First-principles data

With PBE, we obtain for Cd3Pb3Se2Te4 (P3m1, #156) a CBM effective mass of 0.34 m0.
Calculations on PbCO4 (P4/nbm, #125) with MACE-MPA-0 (machine-learned potential) yield a B_0 of 56 GPa.
With PBEsol, we obtain for Au3InBi (P2/m, #10) ((001) in-plane biaxial strain of -1%) a longest center-to-vertex distance in the Au coordination polyhedron of 3.525 Å and a strain along the (001) plane normal of 1.375 %.
With r2SCAN+rVV10, we obtain for InVTe4 (P-6m2, #187) (magnetic ordering: ferromagnetic) an electronic DOS in a window of about ±0.4 eV centered on the Fermi energy of 0.621 states/eV per atom, a spin polarisation in the vicinity of the Fermi level of 18.82 % and a largest on-site spin moment of 1.868 Bohr magnetons.
Calculations on Ge3Pb2C3 (P3m1, #156) with PET-OMat-S (machine-learned potential) yield a B_0 of 78 GPa.
With TPSS, we obtain for magnesium orthosilicate (Mg2SiO4) (Pbam, #55) (remark: doubtful: it includes the strain energy of another functional's geometry) a structural energy difference relative to the Pnma form of 132.9 meV per atom.
Calculations on Pb2TiNbO6 (P4/mmm) with PBE yield a D_calc of 8.281 g/cm^3, an average nearest-neighbor distance of 2.157 Å, a unit-cell edge length a of 4.027 Å, a cell parameter along the c axis of 8.051 Å and a Pb-site bond length averaged over the 12 nearest neighbours of 2.850 Å.
With PBE, we obtain for V2S2SeTe (P3m1, #156) (remark: doubtful: it includes the strain energy of another functional's geometry) an E_f of -0.63 eV per atom.
Calculations on VMnN (I-4m2) with r2SCAN (remark: doubtful) yield a net magnetization of 0.45 μ_B/atom.
With PBE, we obtain for Mg2CdZnO4 (P4mm) (P4mm order with 29% unlike pairs) an average volume per atom of 11.0 Å³ per atom.
Calculations on Li2Cr3SeO8 (R-3m, #166) with PBE yield a largest on-site spin moment of 2.886 Bohr magnetons.
Calculations on CuRuCoNi (F-43m, #216) with PBE+rVV10L yield an E_f of 0.28 eV per atom.
Calculations on SnHfO4 (Cmmm, #65) with HSE06 yield a calculated bandgap energy of 4.05 eV.
Calculations on lithium nitride hydride (Li4NH) (I41/a, #88) ((100) in-plane biaxial strain of -1%) with PBEsol yield a calculated smallest valence-to-conduction band gap at the same k-point of 2.309 eV.
Calculations on PbSnSSe (Pmm2) (-0.75% biaxial strain in the (001) plane) with r2SCAN yield an average volume per atom of 27.3 Å³ per atom.
With LDA, we obtain for NbV2ReS8 (P3m1, #156) an electronic DOS in a window of about ±0.4 eV centered on the Fermi energy of 0.708 states/eV per atom.
With PBE+D3(BJ), we obtain for rock-salt tin monophosphide (Fm-3m, #225) (-4.5% [001] uniaxial strain) a lowest zone-centre optic mode frequency (negative when imaginary) of 86.52 1/cm.
Calculations on nickel ditelluride (NiTe2) (P63/mmc, #194) with PBE (remark: doubtful: it includes the strain energy of another functional's geometry) yield an E_f of -0.10 eV per atom. Experimentally, NiTe2 (P-3m1) has a formation enthalpy of -21 kcal/mol (298 K).
Calculations on Sb2Se2Te (R-3m, #166) ((0001) in-plane biaxial strain of +2%) with PBE+D3 yield an energy difference ΔE with respect to the unstrained lattice of 5.588 meV per atom and a mean in-plane stress σ_∥ (positive = tensile) of 1.519 GPa.
Calculations on EuAl2Si2 (P-3m1, #164) (+1.5% [0001] uniaxial strain) with WC yield a largest on-site spin moment of 6.682 Bohr magnetons.
With PBEsol, we obtain for ThFe2 (Fd-3m, #227) (in the unit cell of ThOs2) a net magnetization of 1.12 μ_B/atom.
Calculations on CsAu (Pm-3m) with LDA yield a calculated bandgap energy of 0.67 eV. In the lab, it shows an optical gap of 2.6 eV (CsCl type, 298 K).
Calculations on SnGeO4 (Cmmm, #65) ((001) in-plane biaxial strain of +1%) with rigid-ion Morse (force field) yield a lowest zone-centre optic mode frequency (negative when imaginary) of 168.1 1/cm.
With PBE, we obtain for Sr3Ru2SnO9 (P4/mmm, #123) an E_f of -1.90 eV per atom.
Calculations on Sr3VMnO8 (R3m, #160) with PBEsol yield a net magnetization of 0.15 μ_B/atom.
Calculations on RbKS3 (Cmc21, #36) (-1.5% [001] uniaxial strain) with PBEsol (remark: without LO-TO splitting) yield a top zone-centre optical mode of 455 1/cm.
Calculations on Ga3Al (I4/mmm, #139) (external pressure of 16 GPa) with PBEsol (remark: doubtful) yield a Fermi-surface average of v_F of 14.99 10⁵ m/s.
With rev-vdW-DF2, we obtain for GeTaCSn (Pmm2, #25) (external pressure of 4.5 GPa) an average volume per atom of 19.3 Å³ per atom.
Calculations on niobium pentoxide (Nb2O5) (Pbam, #55) with PBEsol yield an average volume per atom of 17.2 Å³ per atom. Experimentally, Nb2O5 (C2/c) has a volume of 11.91 Å³/atom (diffraction).
Calculations on 4H-lead iodide (P63mc, #186) with rev-vdW-DF2 yield a unit-cell edge length a of 4.576 Å, a cell parameter along the c axis of 14.16 Å, a D_calc of 5.960 g/cm^3 and an average nearest-neighbor distance of 3.251 Å. Experimentally, PbI2 (P63mc) has a = 4.56, c = 13.96 Å (4H). Experimentally, PbI2 (hexagonal, P-3m1) has a density of 6160 kg/m³ (298 K).
With r2SCAN, we obtain for Sn3N4 (P31c) a CBM effective mass of 0.12 m0.
Calculations on TaNbN2 (Imm2, #44) with PET-OMAD-S (machine-learned potential) yield an E_f of -1.30 eV per atom.